Computed values

Calculations on Nb1 O5 Ta1 (I4mm) with SevenNet-l3i5 (machine-learned potential) yield a formation energy per atom of -2.57 eV atom⁻¹. With r2SCAN, we obtain for C1 N1 Ta1 W1 (Pm) (+1.5% equibiaxial strain in (001)) an average volume per atom of 10.9 Å³/atom. Calculations on S1 Te1 W1 (R3m) with GW (G₀W₀@PBE) yield a theoretical direct band gap of 2.086 eV. With PBEsol, we obtain for Au1 Cu1 O8 Re2 (I-4) a formation energy per atom of -1.09 eV atom⁻¹. With TPSS, we obtain for ordered Cd0.25Zn0.75Se (Amm2) a theoretical direct band gap of 1.342 eV. In the lab, Cd0.25Zn0.75Se (alloy, F-43m) shows a band gap of 2.46 eV (film, 15 K, photoluminescence). With PBEsol, we obtain for Pb3 Th1 (Pm-3m) a bulk modulus of 67 GPa. With PET-OMat-S (machine-learned potential), we obtain for K1 O4 Tc1 (I4_1/a) (pressure: 3 GPa) an average volume per atom of 16.2 Å³/atom. Experiment gives K1 O4 Tc1 (I41/a) at ambient pressure a volume of 16.99 Å³/atom (diffraction). With mBJ, we obtain for Ge4 Hf1 O16 Si2 Sn1 (C2/m) (applied [001]–[010] shear of +4.5%) a harmonic average of the effective mass of holes over crystal directions of 1.792 m_e. Calculations on Ba3 Se9 Ti2 Zr1 (P4mm) (+1.2% equibiaxial strain in (100)) with SevenNet-0 (machine-learned potential) yield an average volume per atom of 28.3 Å³/atom. Calculations on a sheet of PbSnO2 with HSE06 yield a theoretical direct band gap of 3.423 eV. With PBEsol, we obtain for Al2 Co1 Ru1 (P4/mmm) (pressure: 6 GPa) a volume strain ε_V of -2.736 %. With LAK, we obtain for YScTaNbO8 (P2) (-1.2% uniaxial strain along [001]) a harmonic average of the effective mass of holes over crystal directions of 1.985 m_e. Calculations on ordered Ga0.5Al0.5Sb (P3m1) with r2SCAN+rVV10 yield an average volume per atom of 28.9 Å³/atom. With r2SCAN, we obtain for L12 Ni3Mn (Pm-3m) a net magnetization of 1.36 Bohr magnetons per atom. Experiment gives it a saturation moment per atom of 1.1 μB (Cu3Au type, 0 K, ordered). Calculations on a nanosheet of S2 W1 (ε_biax = +0.5% in plane) with PBEsol yield a theoretical band-gap energy of 1.87 eV. With PBEsol, we obtain for Cr1 N1 (I4/mmm) (applied [100]–[001] shear of +3.6%) (remark: doubtful) an electronic DOS in a window of about ±0.4 eV centered on the Fermi energy of 0.651 states/eV per atom. Calculations on CaMg2PBi (P3m1) (+2.4% biaxial strain in the (11-20) plane) with MACE-MPA-0+D3(BJ) (machine-learned potential) yield a ΔE vs. the undeformed cell of 6.656 meV atom⁻¹ and a mean biaxial stress (tension positive) of 1.718 GPa. With PBEsol, we obtain for Ga2 In1 N3 (I-4m2) a theoretical band-gap energy of 0.66 eV. Calculations on Ba2 Fe1 La1 O6 (Fm-3m) with PBE yield a net magnetization of 0.30 Bohr magnetons per atom. With r2SCAN, we obtain for rock salt SnSe (Fm-3m) (under uniaxial strain of +1.5% in the [001] direction, other dimensions fixed) a ΔE vs. the undeformed cell of 2.414 meV atom⁻¹ and a uniaxial stress (tension positive) of 1.840 GPa. With PBEsol, we obtain for Mo1 N2 Nb1 (P6_3/mmc) an electronic DOS in a window of about ±0.2 eV centered on the Fermi energy of 0.311 states/eV per atom. Calculations on rhombohedral GeTe with PET-OMat-S (machine-learned potential) yield an average volume per atom of 28.3 Å³/atom. As measured, GeTe (Fm-3m) has a volume of 26.81 Å³/atom (diffraction). Calculations on Al6 Hf1 O12 Sr1 (C2) (+0.75% equibiaxial strain in (001)) with PBE yield a harmonic average of the effective mass of holes over crystal directions of 3.284 m_e, a ΔE vs. the undeformed cell of 0.279 meV atom⁻¹ and a mean biaxial stress (tension positive) of 0.780 GPa. With PBE, we obtain for W2MoN3 (Amm2) an average volume per atom of 10.3 Å³/atom. Calculations on Bi1 K2 Nb1 O6 (Pmm2) with PBE (remark: doubtful) yield an electronic DOS in a window of about ±0.2 eV centered on the Fermi energy of 0.152 states/eV per atom. With PBE, we obtain for C1 O8 Si1 Sn2 (C2) an average volume per atom of 14.3 Å³/atom. With revPBE+D3(BJ), we obtain for GeSn5N8 (Pm) a theoretical direct band gap of 0.176 eV. With PW91, we obtain for rock salt YS (Fm-3m) an average volume per atom of 21.1 Å³/atom. As measured, it has a volume of 20.65 Å³/atom (diffraction). Calculations on B2 CoAl (+1% biaxial (001) strain at constant perpendicular cell length) with PBE yield an average nearest-neighbor distance of 2.486 Å, a minimum distance from Co to its nearest neighbors of 2.486 Å and a largest Co–ligand distance in the first coordination shell of 2.486 Å. With PET-OMat-S (machine-learned potential), we obtain for Au1 Cr1 Te2 (P-3m1) an elastic stiffness constant C11 of 86.65 GPa, an elastic stiffness constant C12 of 55.34 GPa, an elastic stiffness constant C13 of 51.16 GPa, an elastic stiffness constant C33 of 82.63 GPa and an elastic stiffness constant C44 of 2.34 GPa. With PET-OMAD-S (machine-learned potential), we obtain for spinel ZnIn2O4 (Fd-3m) (uniaxial strain ε = -2% along [110]) an average volume per atom of 12.6 Å³/atom. Calculations on Fe1 Hf2 Li1 O6 (Pmm2) (pressure: 8 GPa) with HSE06 yield a theoretical band-gap energy of 1.58 eV.